Computed values

Compound; Symmetry; System; observed; Theory; Remark; Result
Ge2 S1 Se1; R-3m, No. 166; -; -; MACE-MPA-0 (machine-learned potential); -; "elastic modulus C44 52.41 GPa; Poisson's ratio (Voigt–Reuss–Hill average) 0.286; polycrystalline longitudinal elastic wave velocity v_l 4.680 km/s; polycrystalline transverse sound velocity 2.564 km/s; Θ_D (elastic) 306.3 K"
Ge1 O8 Ti1 Zr2; Cm, No. 8; ε_biax = -2.4% in the (010) plane; -; GGA-PBEsol; -; calculated E_g (direct) 3.077 eV
orthorhombic PtGe; -; ε_biax = -0.5% in the (001) plane; PtGe (Pnma): a = 5.732, b = 3.701, c = 6.088 Å (diffraction, on the paper's own axes); GGA-PBEsol; -; "lattice constant a 5.711 angstrom; unit cell dimension b 3.683 angstrom; unit-cell edge length c 6.124 angstrom; density 13.80 g/cm³; mean nearest-neighbour distance 2.484 angstrom; distance from germanium to the closest atom in its first coordination shell 2.484 angstrom"
beta-CoAl; -; -; bulk modulus 162 GPa (CsCl type); RPBE; -; bulk modulus K 167 GPa
InAlPSb; P3m1; -; -; r²SCAN; -; lowest zone-center optical phonon frequency (negative if imaginary) 52.67 1/cm
Al2 Mg1 S2 Se2; R-3m, No. 166; -; -; PBE+D3(BJ); -; volume per atom 22.1 Å³/atom
NbSeSI2; -; sheet; -; GGA-PBE; -; CBM depth below vacuum 3.76 eV
Ag1 Mo3; P2/m, No. 10; +1.5% strain applied along the [100] axis; -; EAM (force field); -; "elastic strain energy 2.592 meV/atom; uniaxial stress (+ tensile, − compressive) 3.398 GPa"
Lu1 O4 Ta1; Pmn21, No. 31; keeping the ScTaO4 lattice; -; r²SCAN; doubtful; directionally averaged hole effective mass (harmonic mean) 2.582 mₑ
InAlAsSb; Pmm2; -; -; GGA-PBEsol; -; volume per atom 28.5 Å³/atom
Al3 As2 P1; P3m1, No. 156; -; -; PET-MAD-S 1.6+D3(BJ) (machine-learned potential); -; volume per atom 21.8 Å³/atom
EuGe2-type BaSi2; -; -; -; GGA-PBE; -; near-Fermi-level density of states (DOS, window half-width ≈ 0.2 eV) 0.329 states/eV per atom
CdMgBr2I2; Pmm2; +1.2% shear strain between [010] and [001]; -; PBE+D3(BJ); -; "elastic strain energy 0.115 meV/atom; shearing stress 0.084 GPa"
B1 In1 Sb2; R3m, No. 160; -; -; PET-OMat-S (machine-learned potential); -; bulk modulus K 47 GPa
Cu2 O7 V2; C2/m, No. 12; -; -; vdW-DF; doubtful: it relaxed to a cell whose proportions differ from the given one's by over 8%; net magnetization 0.00 Bohr magnetons per atom
N3 Ta1 Ti2; Immm, No. 71; -; -; SevenNet-l3i5 (machine-learned potential); without LO-TO splitting; highest Γ-point phonon frequency 517 1/cm